DFT results

CuO [Fm-3m]; DFT-PBEsol; Debye temperature (elastic) 387.1 K [experimental value: CuO (C2/c): Debye temperature 390 K (calorimetric, low-temperature heat capacity)]
ordered Si₀.₅Sn₀.₅ [Imm2, no. 44]; DFT-PBEsol; Debye temperature (elastic) 305.4 K